Crystal; Symmetry; Case; Method; Remark; Result; expt.
ilmenite NaSbO3; -; (0001) plane strained biaxially by +2.4%, remaining dimensions unchanged; GGA-PBE; -; theoretical smallest valence-to-conduction band gap at the same k-point 2.399 eV; unstrained NaSbO3 (ilmenite, R-3): band gap 3.6 eV
monoclinic NaH4BO4; P2_1/c; -; PET-OMAD-S+D3(BJ) (machine-learned potential); -; average volume per atom 8 Å3/atom; volume 8.88 Å³/atom (diffraction)
In2GaNSb2; P3m1; -; PET-MAD-S 1.6 (machine-learned potential); without LO-TO splitting; highest phonon wavenumber at q = 0 (without LO–TO splitting) 509 cm⁻¹; -
Hg2SSe; P-4m2; -; GGA-PBE; -; "a-axis lattice constant 4.338 Å; length of lattice vector c 6.144 Å; density 7.357 g/cc; average nearest-neighbor distance ⟨dNN⟩ 2.638 Å"; -
monoclinic Mo4SSe7; Pm; -1.5% biaxial strain parallel to (001); HSE06@PBE; -; theoretical smallest valence-to-conduction band gap at the same k-point 1.443 eV; -
Ti3VSi4; Pm; -; DFT-LDA; -; density of states within about 0.2 eV of the Fermi energy 0.550 states/eV per atom; -
cubic LiHgP; F-43m; +3% biaxial strain parallel to (111); HSE; doubtful: the gap is so narrow that the bands may be crossed or inverted; theoretical smallest valence-to-conduction band gap at the same k-point 0.162 eV; -
hexagonal Mn2CoPdGe2; P-6m2; -; GGA-PBEsol; -; average volume per atom 13 Å3/atom; -
trigonal In2Ga3AlAs6; P3m1; -; r²SCAN; -; "density 5.139 g/cc; average nearest-neighbor distance ⟨dNN⟩ 2.486 Å; a-axis lattice constant 4.098 Å; length of lattice vector c 20.34 Å; mean bond length between the As site and its 4 nearest neighbours 2.522 Å"; -
Ba2CoMoO6; Fm-3m; at 5 GPa; WC; -; "density of states within about 0.2 eV of the Fermi energy 0.435 states/eV per atom; spin polarisation of the electronic states near the Fermi level -98.38 %; largest atomic spin magnetic moment 2.608 μ_B"; Ba2CoMoO6 (Fm-3m) at ambient pressure: ordered moment 2 μB (for Co, 4 K, neutron diffraction)
hexagonal Ba3SSe2; P-6m2; -; PBE+D3; -; lowest zone-center optical phonon frequency (negative if imaginary) 32.10 cm⁻¹; -
trigonal In2O3; P3_121; (11-20) plane strained biaxially by +1%, remaining dimensions unchanged; RPBE; -; theoretical smallest valence-to-conduction band gap at the same k-point 0.490 eV; unstrained In2O3 (cubic bixbyite, Ia-3): band gap 2.9 eV